Simulation summary

HfZr3O8 [P4/mmm] was studied in HSEsol, where its calculated electronic band gap equals 4.90 eV.
BAlP2 [R3m] was studied in DFT-PBEsol (remark: without LO-TO splitting), where its highest-frequency Γ mode without LO–TO splitting equals 706 cm^-1.
zinc silicon nitride [P-6m2] was studied in rev-vdW-DF2, where its cell volume per atom equals 12.1 Å³/atom.
AlY3O6 [R3] (-1.2% [11-20] uniaxial strain) was studied in DFT-PBEsol, where its calculated lowest direct band-gap energy E_dir equals 4.746 eV.
Within DFT (LDA), In3NPAs [P3m1] is found to have a N(E) within ~0.2 eV of E_F of 0.121 states/eV per atom.
Ba2ZrTiO6 [P4/mmm] was studied in DFT (LDA), where its calculated electronic band gap equals 1.72 eV. Experiment gives Ba2ZrTiO6 (alloy, Pm-3m) a band gap of 3.3 eV (diffuse reflectance).
Pt2BaS3 [P4_12_12] ((001) in-plane biaxial strain of -1.6%) was studied in HSE06@PBE, where its calculated lowest direct band-gap energy E_dir equals 2.275 eV.
SnTiS4 [P-3m1] ((0001) in-plane biaxial strain of +1.2%) was studied in PBE+D3(BJ), where its energy relative to the unstrained structure equals 2.709 meV/atom and its mean in-plane normal stress in the tension-positive convention equals 1.867 GPa.
Within DFT-PBEsol, WMoS6 [Pmma] (remark: doubtful: it relaxed to a cell whose proportions differ from the given one's by over 8%) is found to have a formation energy per atom of -0.11 eV per atom.
W4SSe6Te [Cm] was studied in r2SCAN+D3(BJ), where its directional harmonic mean hole mass ⟨1/m_h*⟩⁻¹ equals 0.884 m_e.
Within DFT-r2SCAN, In3AlN4 [Cm] (-0.75% biaxial strain in the (001) plane) is found to have an a of 12.51 Å, a unit cell dimension b of 3.398 Å, a unit-cell edge length c of 5.974 Å, a density of 6.299 g/cc, a mean distance to the closest neighbouring atom of 2.016 Å and a shortest N nearest-neighbour distance of 1.904 Å.
Within DFT-PBE, Hg2H [P-3m1] is found to have a N(E) within ~0.2 eV of E_F of 0.235 states/eV per atom and an avg. Fermi velocity v_F of 11.21 10⁵ m/s.
TiZrSi4 [C2/m] ((100) in-plane biaxial strain of +1.6%) was studied in DFT-PBEsol, where its a equals 13.81 Å, its unit cell dimension b equals 3.662 Å, its unit-cell edge length c equals 7.331 Å, its density equals 4.504 g/cc, its mean distance to the closest neighbouring atom equals 2.540 Å and its shortest Si nearest-neighbour distance equals 2.367 Å.
Within DFT-PBEsol, perovskite GaYO3 is found to have a lowest optical phonon frequency at Γ (imaginary shown as negative) of 101.1 cm^-1, a one-third of the trace of the high-frequency dielectric tensor of 4.563 and an isotropically averaged refractive index n(λ → ∞) of 2.136.
hexagonal-diamond germanium was studied in PET-MAD-S 1.6 (machine-learned potential), where its incompressibility equals 60 GPa. When Ge (diamond, Fd-3m) is measured, the bulk modulus is 77.2 GPa (298 K).
cobalt ferrite [Fd-3m] ((001) in-plane biaxial strain of +1%) was studied in DFT-PBE, where its net magnetic moment μ equals 0.71 μB/atom. Experiment gives unstrained CoFe2O4 (spinel, Fd-3m) a saturation moment per atom of 0.529 μB (0 K).
AlIn4N3Sb2 [Cm] was studied in DFT-r2SCAN (remark: doubtful: it includes the strain energy of another functional's geometry), where its formation energy per atom equals -0.16 eV per atom.
A two-dimensional crystal of elemental phosphorus was studied in DFT-PBEsol, where its lowest optical phonon frequency at Γ (imaginary shown as negative) equals 432.6 cm^-1.
Sn7Si5 [P3m1] was studied in DFT-r2SCAN (remark: doubtful: it includes the strain energy of another functional's geometry), where its formation energy per atom equals 0.18 eV per atom.
MoWSe6 [P4mm] was studied in rSCAN (remark: doubtful), where its N(E) within ~0.2 eV of E_F equals 0.286 states/eV per atom.
Within MACE-MPA-0 (machine-learned potential), NiCo6Fe2Si3 [I4/mmm] is found to have a cell volume per atom of 11.0 Å³/atom.
Sn2LaNaO6 [C2/m] was studied in MACE-MPA-0 (machine-learned potential), where its cell volume per atom equals 17.9 Å³/atom.
Mn2ReCSn [P4/mmm] (+0.5% biaxial strain in the (001) plane) was studied in PW91, where its net magnetic moment μ equals 0.59 μB/atom.
Within revPBE, Hg3S2Se [Imm2] is found to have a cell volume per atom of 29.2 Å³/atom.
VCrSe4 [Imma] (at 0.5 gigapascals) was studied in DFT-HSE06, where its calculated electronic band gap equals 0.00 eV.
TaTiGeSi3 [C2] was studied in DFT-PBEsol, where its shortest Ta nearest-neighbour distance equals 2.590 Å and its maximum distance from Ta to its first-shell neighbors equals 2.837 Å.
tantalum(V) oxide [C2/m] (starting from the C2/m structure) was studied in SevenNet-l3i5 (machine-learned potential), where its cell volume per atom equals 18.6 Å³/atom. In experiments on Ta2O5 (Pmmm), the volume is 12.73 Å³/atom (diffraction).
SnGe [I-4m2] was studied in DFT-r2SCAN, where its N(E) within ~0.2 eV of E_F equals 0.395 states/eV per atom and its avg. Fermi velocity v_F equals 13.12 10⁵ m/s.
A two-dimensional crystal of TiSTe (biaxial in-plane strain ε = +1%) was studied in RPBE (remark: doubtful), where its N(E) within ~0.2 eV of E_F equals 0.339 states/eV per atom.
cadmium metastannate [Cm] was studied in DFT-PBE, where its formation energy per atom equals -1.20 eV per atom.
Within DFT-PBE, Fe3SrSi2 [Imma] is found to have a largest local magnetic moment (spin contribution) of 1.810 μ_B.
Within DFT-PBEsol, GeSi3O8 [P312] (P312 ordering, 50% unlike pairs) is found to have a cell volume per atom of 16.3 Å³/atom.